Computed values

compound & symmetry & system & functional & remark & result & measured \\
\hline
C₂N₂Te₃ & Pnma, No. 62 & +3.6% equibiaxial strain in (100), other strain components zero & rev-vdW-DF2 & - & calculated band gap Eg 1.57 eV & - \\
wolframite WNiO₄ & - & - & WC & - & largest local magnetic moment (spin contribution) 1.530 μ_B & ordered moment = 2.25 μB (single crystal, for Ni, single-crystal neutron diffraction) \\
AgPd₇ & Fm3̄m, No. 225 & - & DFT-LDA & - & K0 220 GPa & - \\
NiPt₂Co₃Pd₂ & I4̄m2, No. 119 & -1.5% equibiaxial strain in (100) & DFT (PBEsol) & - & volume per atom 12.6 A^3/atom & - \\
Pt₂V₂S₆TeSe & P1, No. 1 & - & PBEsol+DMFT & - & maximum PM-phase persistent d-shell moment 1.181 μ_B; maximum equal-time d-shell moment 1.988 μ_B; m*/m_band 2.864 & - \\
Co3N & P6322 & -1.5% biaxial strain in the (11-20) plane & HSE06 hybrid DFT & - & DOS near EF (about ±0.2 eV) 0.097 states/eV per atom; near-EF spin polarization 28.71 %; largest local magnetic moment (spin contribution) 1.464 μ_B & - \\
MgCd2F6 & P-31m & - & DFT (PBEsol) & - & Hill-averaged shear modulus GH 30.79 GPa; VRH-averaged elastic modulus E 82.56 GPa; elastic stiffness c11 141.5 GPa; elastic stiffness c12 79.08 GPa; elastic stiffness c13 71.21 GPa & - \\
NpH₃ & P3̄m1, No. 164 & +3.6% equibiaxial strain in (0001) & DFT (PBEsol) & doubtful: the result may have an error that comes from the set-up or the analysis & largest local magnetic moment (spin contribution) 2.852 μ_B & - \\